Q: What does phonons alone in r2SCAN, at 300 K give for OsCrV$_4$ [Cmmm, orthorhombic]?
A: The mean free path of electrons at 300 K in r2SCAN is 15.6 nm.

Task: estimate the r2SCAN+rVV10 result for lithium selenogallate [I$\bar{4}$2d, tetragonal].
Answer: volume 23 Å³/atom
Measurements on LiGaSe2 (Pna21) find a volume of 22.98 Å³/atom (diffraction).